First-principles data

ZrTa2C3 (space group C2/c) by r²SCAN => volume 11.7 Å3/atom
GeSi2 (space group I-4m2), under biaxial strain of -0.5% in the (001) plane by GGA-PBEsol => volume 20.9 Å3/atom
KLaZr2O6 (space group Pmm2) by GGA-PBE => volume 14.5 Å3/atom
Zn4SnSiO8 (space group I-4), under biaxial strain of -0.5% in the (110) plane by PET-OMat-S (machine-learned potential) => volume 12.8 Å3/atom
barium hexafluorostannate (space group R-3) by GGA-PBE => volume 23.4 Å3/atom
ScCo3B2 (space group P6/mmm), under biaxial strain of +0.75% in the (11-20) plane by GGA-PBE => volume 10.3 Å3/atom; vs experimental value: unstrained ScCo3B2 (P6/mmm): volume 10.23 Å³/atom (diffraction)
ordered Zr0.5Ti0.5O2 (space group P-4m2) by GGA-PBE => volume 10.9 Å3/atom
ordered In0.5Ga0.5Te (space group I222), under biaxial strain of +2% in the (010) plane by GGA-PBE => volume 31.9 Å3/atom
Sc3InAl2N6 (space group Cm) by r²SCAN => volume 13.2 Å3/atom
Na2FeO3 (space group Cmc2_1), under biaxial strain of +1% in the (001) plane by GGA-PBEsol => volume 14.1 Å3/atom
Zr2CN (space group P4/mmm) by GGA-PBE => volume 12.6 Å3/atom
SnCO4 (space group C2) by GGA-PBE => volume 13.5 Å3/atom
germanium(II) sulfide (space group R3m) by GGA-PBEsol => volume 19.4 Å3/atom; vs experimental value: GeS (Pnma): volume 20.48 Å³/atom (diffraction)
Ga5AlP5As (space group Cm), under biaxial strain of -1% in the (001) plane by GFN1-xTB (tight binding) => volume 23.4 Å3/atom
Al6P5N (space group P31m), under biaxial strain of +2.4% in the (0001) plane by GGA-PBEsol => volume 19.0 Å3/atom
Mn3Co2NiPb6 (space group Cmmm) by MACE-MPA-0 (machine-learned potential) => volume 20.6 Å3/atom
dhcp aluminium by GGA-PBEsol => volume 16.2 Å3/atom; vs experimental value: Al (Fm-3m): volume 16.60 Å³/atom (diffraction)
Cd3SbAs (space group Cmme), under 1.5 GPa pressure by PET-MAD-S 1.6 (machine-learned potential) => volume 27.0 Å3/atom
rock-salt vanadium mononitride (space group Fm-3m) by r²SCAN => volume 8.7 Å3/atom; vs experimental value: volume 8.77 Å³/atom (diffraction)
Co3Pt2Ni3 (space group Pm), uniaxial strain ∥ [010]: +4.5% by GGA-PBEsol => volume 12.1 Å3/atom
BaTiCO (space group P3m1) by SevenNet-0 (machine-learned potential) (remark: doubtful: it relaxed to a cell whose proportions differ from the given one's by over 8%) => volume 18.5 Å3/atom
ordered Ga0.5Al0.5Sb (space group Cm) by GGA-PBE => volume 30.0 Å3/atom
ZrGeSi4N8 (space group R3m) by GGA-PBE => volume 9.7 Å3/atom
NaCl-type tin(II) sulfide by r²SCAN => volume 24.4 Å3/atom; vs experimental value: volume 24.39 Å³/atom (diffraction)